First-principles data

## La3AlO6 [Cmc21]
DFT-HSE06 results
computed widest gap near the Fermi level: 5.841 eV
computed gap between filled and empty levels: 5.841 eV

## CsAuI4O12 [C2]
DFT-HSE06 results
computed widest gap near the Fermi level: 3.674 eV
computed gap between filled and empty levels: 3.674 eV
experiment: band gap 2.6 eV

## Ge5S2Se2Te [No. 160]
GLLB-SC results
computed widest gap near the Fermi level: 0.520 eV
computed gap between filled and empty levels: 0.520 eV

## Rb2CrH5 [P4/mmm]
DFT-HSE06 results
remark: not the ground state
computed widest gap near the Fermi level: 3.203 eV
computed gap between filled and empty levels: 3.203 eV
largest spin moment on one atom: 2.409 μB

## GaInSe3 [No. 11], magnesium replacing indium, substituted fraction x = 1/8
HSE06+D3(BJ) results
remark: doubtful: the k-mesh, or the interpolation on it, may be too coarse
computed widest gap near the Fermi level: 1.565 eV

## Zn2MgSe2Te [No. 156]
DFT-r2SCAN results
computed widest gap near the Fermi level: 0.942 eV
computed gap between filled and empty levels: 0.942 eV

## Cu2Ba3Cs2Sb2S10 [No. 2]
DFT-PBEsol results
computed widest gap near the Fermi level: 1.216 eV
computed gap between filled and empty levels: 1.216 eV

## CsRb2Ag3Bi2 [R-3m]
optB86b-vdW results
computed widest gap near the Fermi level: 1.073 eV
computed gap between filled and empty levels: 1.073 eV

## Ag2In2GeSe6 [Cc]
DFT (LDA) results
computed widest gap near the Fermi level: 0.226 eV
computed gap between filled and empty levels: 0.226 eV
experiment: band gap 1.62 eV (100 K, optical absorption edge)

## α-PbO2-type tin(IV) oxide, cadmium replacing tin, substituted fraction x = 1/8
RS-DDH results
computed widest gap near the Fermi level: 1.606 eV
computed gap between filled and empty levels: 1.582 eV
net spin moment of the cell: 2 μB
largest spin moment on one atom: 0.352 μB
experiment: SnO2 (Pbcn): band gap 3.74 eV (film, optical transmission)

## Al4PAs3 [P-4m2], Ge substituting for P, 1 in 4
r2SCAN0 results
computed widest gap near the Fermi level: 1.532 eV
computed gap between filled and empty levels: 0.000 eV
largest spin moment on one atom: 0.253 μB

## AsS [P212121], P substituting for S (site 1 of 2), 1 in 16
HISS results
computed widest gap near the Fermi level: 1.692 eV
computed gap between filled and empty levels: 1.692 eV
net spin moment of the cell: 1 μB
largest spin moment on one atom: 0.462 μB
experiment: undoped AsS (realgar, P21/c): band gap 2.5 eV

## Ni3Mg2O8 [No. 12], nitrogen replacing oxygen (next to 1 Mg and 2 Ni), substituted fraction x = 1/16
DFT-HSE06 results
computed widest gap near the Fermi level: 2.442 eV
computed gap between filled and empty levels: 2.442 eV
net spin moment of the cell: 1 μB
largest spin moment on one atom: 0.806 μB

## HgK2SiTe4 [No. 121], bismuth replacing mercury, substituted fraction x = 1/4
PBEsol+D3(BJ) results
computed widest gap near the Fermi level: 0.873 eV
computed gap between filled and empty levels: 0.000 eV

## SrN6 [No. 70], neutral nitrogen-site vacancy (2-fold site), simulation box of 56 atoms
PBE0 results
computed widest gap near the Fermi level: 3.644 eV
computed gap between filled and empty levels: 2.113 eV
net spin moment of the cell: 1 μB
largest spin moment on one atom: 0.182 μB

## LiNbO2 [P63/mmc]
DFT-HSE06 results
computed widest gap near the Fermi level: 2.679 eV
computed gap between filled and empty levels: 2.443 eV

## SnGeSe4 [No. 112]
DFT-HSE06 results
computed widest gap near the Fermi level: 1.498 eV
computed gap between filled and empty levels: 1.498 eV

## In4AlP2As3 [Cm], Hg substituting for In (site 2 of 4), 1 in 12
HSEsol results
remark: doubtful
computed widest gap near the Fermi level: 0.504 eV

## Zn5CdMg2O8 [No. 160]
N12 results
computed widest gap near the Fermi level: 0.677 eV
computed gap between filled and empty levels: 0.677 eV

## AgTiF6 [No. 2], neutral copper at an interstitial site, simulation box of 32 atoms
PBE0 results
remark: doubtful
computed widest gap near the Fermi level: 2.022 eV
net spin moment of the cell: 1 μB

## AlNaK2P2 [No. 72], mercury replacing sodium, Hg doping level: 10%
DFT-PBEsol results
remark: doubtful: the moment doesn't fit the electron count, so bands are partly filled on this k-mesh
computed widest gap near the Fermi level: 0.956 eV
computed gap between filled and empty levels: 0.000 eV

## GeS2 (germanium disulphide) [No. 137], iodine replacing sulfur, substituted fraction x = 1/16
DFT (LDA) results
computed widest gap near the Fermi level: 0.648 eV
computed gap between filled and empty levels: 0.000 eV
experiment: undoped GeS2 (phase not stated): band gap 3.4 eV

## Cu2MgGeSe4 [No. 121], neutral copper-site vacancy, simulation box of 32 atoms
DFT-HSE06 results
computed widest gap near the Fermi level: 1.400 eV
computed gap between filled and empty levels: 0.000 eV

## TlAgLi2Cl6 [No. 146], titanium replacing thallium, substituted fraction x = 1/4
OFR2 results
computed widest gap near the Fermi level: 0.868 eV
computed gap between filled and empty levels: 0.000 eV